First-principles data

Task: estimate the GGA-PBEsol result for TiHfCN in P4/mmm.
Answer: density of states within about 0.2 eV of the Fermi energy 0.282 states/eV per atom and mean magnitude of the group velocity on the Fermi surface 6.896 10⁵ m/s

Task: estimate the GGA-PBE result for monoclinic Pb6S3SeTe2 in C2/m (-0.5% biaxial strain in the (100) plane).
Answer: longest center-to-vertex distance in the Se coordination polyhedron 3.131 Å and strain along the (100) plane normal 0.363 %

Q: What does GGA-PBEsol give for orthorhombic HfO2 in Pnma?
A: The electron effective mass m* is 0.71 m0.

Task: estimate the r²SCAN result for monoclinic NaRb3H4 in C2 (remark: doubtful).
Answer: hole eff. mass (directional harmonic avg.) 1.901 m0

Task: estimate the HSE result for orthorhombic ZrTiO4 in Cmmm (+2% biaxial strain in the (001) plane).
Answer: computed electronic band gap 3.5 eV
Experiment gives unstrained ZrTiO4 (alloy, Pbcn) a band gap of 3.65 eV (diffuse reflectance at room temperature).

Task: estimate the GGA-PBEsol result for tetragonal Au5HI4 in I4/mmm.
Answer: computed electronic band gap 0.0 eV

Task: estimate the LDA result for monoclinic TaNb3C2N2 in Cm (-2% uniaxial strain along [010]).
Answer: density of states within about 0.2 eV of the Fermi energy 0.421 states/eV per atom, E_strained − E_unstrained 2.357 meV atom⁻¹ and uniaxial stress (+ tensile, − compressive) -2.897 GPa

Q: What does GGA-PBEsol give for cristobalite-type BPO4 in I-4?
A: The incompressibility is 56 GPa.
In experiments on it, the bulk modulus is 56 GPa (powder, high-pressure X-ray diffraction).